Calculated properties

Compound  Space group  System  Theory  Remark  net spin moment [μB per atom]  experimental value
orthorhombic Mn6Ta3Zr2Hf  Cmmm, No. 65  -  r2SCAN  -  0.1  -
rhombohedral Co3Si2  R-3m, No. 166  constrained to the Co3Ge2 lattice  PBEsol  -  0.2  -
trigonal GaCdCrF6  P312, No. 149  -  HSE06  -  0.3  -
tetragonal SnRh2Fe  I4/mmm, No. 139  -  rev-vdW-DF2  not the ground state  0.0  saturation moment per atom 0.925 μB (tetragonally distorted Heusler, 4.2 K)
cubic PbMn3  Fm-3m, No. 225  constrained to the Mn3Ge lattice  r2SCAN  -  1.8  -
tetragonal PdNi5V2  I4/mmm, No. 139  -  LDA  -  0.3  -
cubic GaMn3C  Pm-3m, No. 221  -  LDA  -  1.1  saturation moment per atom 0.6622 μB (powder, in a saturating field, 4.2 K, high-field magnetisation)
cubic MnZr3O  Pm-3m, No. 221  uniaxially strained by -1% along [110]  PBEsol  -  0.5  -